Computed values

Within DFT (PBE), A15 Nb3Si is found to have a theoretical band gap of 0.0 eV. As measured, Nb3Si (Pm-3n) has a band gap of 0 eV (A15, a metal, no gap).
Within DFT (PBEsol), NaScF4 in P3 is found to have a theoretical band gap of 6.2 eV.
CaTe in F-43m was studied in DFT (PBE), where its formation energy equals -1.4 eV per atom. Measurements on CaTe (Fm-3m) find a formation enthalpy of -272.1 kJ/mol.
Within r2SCAN meta-GGA, CsP2 in R-3m, no. 166 is found to have a largest atomic moment of 0.06 μB, a magnetisation of 0.04 T, a size of the spin polarisation at Fermi level of 91 % and a lead of parallel spins over the best other order of 6 meV per magnetic atom.
Within DFT (PBE), CrZn in P4/mmm, no. 123 is found to have a formation energy of 0.1 eV per atom.
Within r2SCAN meta-GGA, V2(BO3)(CO3) in P2/c, no. 13 is found to have a net magnetic moment of 0.0 μB per atom.
Within r²SCAN+rVV10, Rb3Pt3Sb2 in R-3m, no. 166 is found to have a formation energy of -0.4 eV per atom.
monoclinic lithium carbonate was studied in DFT (PBE), where its volume equals 10 Å³ per atom. Measurements on it find a volume of 9.74 Å³/atom (diffraction).
Ca2GdO2(BO3) in C2/m, no. 12 was studied in r2SCAN meta-GGA, where its formation energy equals -3.3 eV per atom.
Within r²SCAN+U fit to orders, BaMnO2 in P21/c, no. 14 (transition: Néel) is found to have a Curie-Weiss temperature by the fit to orders of -689 K, a magnon bandwidth by the fit to orders of 65 meV and a magnon speed by the fit to orders of 21.0 km/s.
U11N9 in I4/mmm, no. 139 was studied in the learned potential PET-OMATPES, at its own relaxed structure and not DFT's, where its volume, as a learned potential alone relaxes it equals 15.10 Å³ per atom, its formation energy, as a learned potential alone relaxes it equals -1.352 eV per atom and its energy above rivals, as a learned potential alone relaxes it equals 36 meV per atom.
AgHgSI in Pmma, no. 51 was studied in r²SCAN+rVV10, where its volume equals 29 Å³ per atom. Measurements on it find a volume of 29.06 Å³/atom (diffraction).
Within HSE06 hybrid DFT, potassium calcium chloride in R-3, no. 148 is found to have a theoretical least direct gap of 6.99 eV.
V2BeP in Pmn21 was studied in r2SCAN meta-GGA, where its net magnetic moment equals 0.0 μB per atom.
La2FeCrO6 in P21/c, no. 14 was studied in r²SCAN+U, where its net magnetic moment equals 0.0 μB per atom.
YIrPtSnSi in P4/nmm, no. 129 was studied in r2SCAN meta-GGA, where its theoretical band gap equals 0.0 eV.